Calculated properties

Task: estimate the r2SCAN meta-GGA result for LuAu2 [I4/mmm].
Answer: mean atomic volume 19.8 Å³ per atom

Task: estimate the r2SCAN+rVV10 result for AsNaSe$_{2}$ [Cc, No. 9].
Answer: mean atomic volume 25.8 Å³ per atom
In the lab, AsNaSe2 (Pc) shows a volume of 25.47 Å³/atom (100 K, diffraction).

Task: estimate the r2SCAN meta-GGA result for Co$_{5}$Hf$_{2}$Nb$_{3}$ [R$\bar{3}$m, No. 166].
Answer: mean atomic volume 15.1 Å³ per atom

Task: estimate the r2SCAN meta-GGA result for LaNi$_{2}$Zn$_{2}$ [I4/mmm, No. 139].
Answer: mean atomic volume 17.2 Å³ per atom

Task: estimate the r2SCAN meta-GGA result for GePaPt [Pnma, No. 62].
Answer: mean atomic volume 19.8 Å³ per atom

Q: What does r2SCAN meta-GGA give for HORb [Amm2, No. 38]?
A: The mean atomic volume is 16.3 Å³ per atom.

Task: estimate the rev-vdW-DF2 result for Br$_{6}$In$_{2}$Zr [Fm$\bar{3}$m, No. 225].
Answer: mean atomic volume 31.8 Å³ per atom

Q: What does r2SCAN meta-GGA give for BeMnNb [Pnma, No. 62]?
A: The mean atomic volume is 13.1 Å³ per atom.